{"formula": "Y2Mn4SnSi3", "sg": "Amm2", "xc": "DFT (r2SCAN)", "magnetic moment per atom [Bohr magnetons per atom]": 0.93}
{"formula": "TiVBr6", "sg": "P-31m", "xc": "HSE06+D3(BJ)", "magnetic moment per atom [Bohr magnetons per atom]": 0.00}
{"formula": "TlErTe2", "sg": "R-3m", "xc": "PBEsol+SOC", "remark": "not the ground state", "magnetic moment per atom [Bohr magnetons per atom]": 0.63}
{"formula": "PtNiSi", "sg": "F-43m", "case": "in the PtPdSi lattice", "xc": "hybrid DFT (HSE06)", "remark": "doubtful", "magnetic moment per atom [Bohr magnetons per atom]": 0.00}
{"formula": "Pd2Fe7", "sg": "P-31m", "xc": "DFT (LDA)", "magnetic moment per atom [Bohr magnetons per atom]": 2.15}
{"formula": "Rb2MoF4Br2", "sg": "I4/mmm", "xc": "BEEF-vdW", "magnetic moment per atom [Bohr magnetons per atom]": 0.22}
{"formula": "beta-erbium dihydride", "sg": "Fm-3m", "case": "under biaxial strain of -1% in the (110) plane", "xc": "PBEsol+SOC", "magnetic moment per atom [Bohr magnetons per atom]": 0.79}
{"formula": "SrMn2C2", "sg": "I4/mmm", "xc": "hybrid DFT (HSE06)", "magnetic moment per atom [Bohr magnetons per atom]": 0.90}
{"formula": "Co2PtNi", "sg": "I4/mmm", "xc": "HISS", "magnetic moment per atom [Bohr magnetons per atom]": 1.45}
{"formula": "Mn5CoPt2", "sg": "I4/mmm", "xc": "DFT (PBEsol)", "remark": "doubtful", "magnetic moment per atom [Bohr magnetons per atom]": 0.50}
{"formula": "CaVMnP2", "sg": "I-4m2", "xc": "DFT (PBEsol)", "magnetic moment per atom [Bohr magnetons per atom]": 0.37}
{"formula": "hexagonal Mn3Ge", "sg": "P63/mmc", "case": "+2.4% biaxial strain in the (0001) plane", "xc": "DFT (r2SCAN)", "magnetic moment per atom [Bohr magnetons per atom]": 2.73, "experiment": "unstrained Mn3Ge (D0_22, I4/mmm): saturation moment per atom = 0.23 μB (298 K, composition Mn3.4Ge)"}
{"formula": "MnPd5P", "sg": "P4/mmm", "xc": "DFT (PBEsol)", "magnetic moment per atom [Bohr magnetons per atom]": 0.63, "experiment": "saturation moment per atom = 0.5714 μB (anti-CeCoIn5-type tetragonal, powder, 2 K, isothermal magnetization)"}
{"formula": "ZrCoNiSi2", "sg": "I-4m2", "xc": "DFT (LDA)", "magnetic moment per atom [Bohr magnetons per atom]": 0.07}
{"formula": "MnAl", "sg": "Pm-3m", "xc": "M06-SX", "magnetic moment per atom [Bohr magnetons per atom]": 1.84}
{"formula": "B2 CoFe", "sg": "Pm-3m", "xc": "r2SCAN-L", "magnetic moment per atom [Bohr magnetons per atom]": 2.29, "experiment": "saturation moment per atom = 2.4 μB (nearly complete atomic order)"}